Simulation summary

compound  space group  system  method  result  expt.
ScAl6GaN8  P3m1  +3.6% uniaxial strain along [0001], other dimensions held  DFT-HSE06  calculated minimum direct energy gap 4.222 eV; median of the energy distribution of optical transitions 9.438 eV  -
tetragonal Mo2B  I4/mcm  +0.5% uniaxial strain along [001]  DFT-PBEsol  mean atomic volume 12.0 A^3/atom  unstrained Mo2B (I4/mcm): volume 12.15 Å³/atom (diffraction)
rutile (titanium(IV) oxide)  -  -  r2SCAN+D3(BJ)  directional harmonic mean hole mass ⟨1/m_h*⟩⁻¹ 2.466 m₀  TiO2 (anatase, I41/amd): hole mass 0.8 m_e
Ga2AlPS3  Cm  -  DFT-r2SCAN  mass density 3.243 g/cm3; mean nearest-neighbour (NN) spacing 2.262 Å; unit-cell parameter a 12.54 Å; lattice parameter b 3.720 Å; c-axis lattice parameter 6.529 Å; conventional-cell β 99.19 degrees  -